| Crystal | Symmetry | Case | experiment | Theory | Remark | Result |
|---|---|---|---|---|---|---|
| PdNiSi<sub>2</sub> | No. 31 | - | - | MACE-MPA-0 (machine-learned potential) | - | bulk modulus B 159 GPa |
| La2TaNbO8 | P2 | -0.5% uniaxial strain along [001] | - | AM05 | - | computed E<sub>g</sub> 3.45 eV |
| VFeIrGe | No. 216 | - | - | RPBE | not the ground state | magnetic moment per atom 0.49 μB per atom |
| InGaNAs | No. 156 | - | - | PET-MAD-S 1.6 (machine-learned potential) | - | formation enthalpy 0.10 eV per atom |
| B11 TiCu | - | +0.75% uniaxial strain along [110] | - | revTPSS | - | electronic DOS in a window of about ±0.2 eV centered on the Fermi energy 0.616 states/eV per atom; average Fermi velocity 3.777 10⁵ m/s |
| tetragonal HfO<sub>2</sub> | - | - | HfO2 (P21/c): shear modulus 109.2 GPa (powder, sonic resonance at room temperature); HfO2 (monoclinic, P21/c): Young's modulus 240 GPa (298 K) | PBEsol | - | modulus of rigidity (Hill average) 77.92 GPa; polycrystalline Young's modulus (Hill) 207.7 GPa; C11 402.3 GPa; C12 244.9 GPa; C13 70.79 GPa |
| InGaSe2 | - | sheet, +2% biaxial strain in its plane | - | PBEsol | - | EA 4.44 eV |
| Ti2N2O | Cmc21 | -0.75% biaxial strain in the (010) plane | - | PBEsol | - | CBM effective mass 0.89 mₑ |
| ZnTe | - | - | volume 28.22 Å³/atom (diffraction) | PW91 | - | atomic volume 29.3 A^3/atom |
| Mo<sub>4</sub>Se<sub>7</sub>Te | No. 6 | +1.5% biaxial strain in the (001) plane | - | SevenNet-0+D3(BJ) (machine-learned potential) | - | E<sub>strain</sub> 5.604 meV per atom; average in-plane normal stress (+ tensile, − compressive) 2.822 GPa |
| In<sub>3</sub>GaPAs<sub>3</sub> | No. 25 | +1.5% uniaxial strain along [100], other dimensions held | - | PBEsol | - | average nearest-neighbor distance 2.557 Å; minimum first-shell distance around Ga 2.500 Å; longest Ga–neighbour distance in the first coordination sphere 2.509 Å |
| γ-MoC | No. 187 | +2.25% shear strain between [1-100] and [11-20] | - | PBE | - | electronic DOS in a window of about ±0.2 eV centered on the Fermi energy 0.213 states/eV per atom; average Fermi velocity 5.561 10⁵ m/s; E<sub>strain</sub> 3.242 meV per atom; shearing stress (τ) 4.431 GPa |
| HfZrO<sub>4</sub> | No. 115 | - | - | HSE06@PBE | - | computed minimum vertical band gap 6.403 eV |
| Ti<sub>2</sub>VC<sub>3</sub> | No. 71 | -1% biaxial strain in the (100) plane | - | GFN1-xTB (tight binding) | - | atomic volume 9.1 A^3/atom |
| CaNi<sub>2</sub>Si | No. 194 | - | - | revTPSS | - | electronic DOS in a window of about ±0.2 eV centered on the Fermi energy 0.555 states/eV per atom |
| Mo<sub>4</sub>SSe<sub>7</sub> | No. 8 | -0.8% uniaxial strain along [010] | - | PBE+D3(BJ) | doubtful | CBM effective mass 0.52 mₑ |
| B2 AuZn | - | - | volume 15.48 Å³/atom (diffraction) | PET-OMat-S (machine-learned potential) | - | atomic volume 16.2 A^3/atom |
| GeSi<sub>3</sub>O<sub>8</sub> | No. 12 | - | - | r²SCAN | - | atomic volume 8.2 A^3/atom |
| MgZn<sub>3</sub>Se<sub>4</sub> | No. 25 | - | - | PBE | - | atomic volume 24.4 A^3/atom |
| Ni<sub>3</sub>Au | No. 166 | - | Ni0.75Au0.25 (alloy, Fm-3m): saturation moment per atom 0.32 μB (quenched solid solution, from saturation magnetisation extrapolated to 0 K) | r²SCAN | - | magnetic moment per atom 0.53 μB per atom |
| h-BN | P63/mmc | -2.4% uniaxial strain along [1-100], other dimensions held | - | LDA | doubtful | hole effective mass m<sub>h</sub>* harmonically averaged over directions 0.929 mₑ |
| Ru<sub>3</sub>Co<sub>2</sub>Ni | No. 164 | - | - | PBE | doubtful: it includes the strain energy of another functional's geometry | formation enthalpy 0.30 eV per atom |
| PbSrZr<sub>2</sub>O<sub>6</sub> | No. 121 | - | - | PBE | - | theoretical density 6.657 g/cc; average nearest-neighbor distance 2.216 Å; cell parameter a 5.828 Å; lattice parameter c 8.419 Å; average distance from the Zr site to its 6 nearest neighbors 2.109 Å |
| WC-type NbN | - | +1% biaxial strain in the (0001) plane | - | optB88-vdW | - | softest optical mode frequency at q = 0 (negative if unstable) 498.8 cm-1 |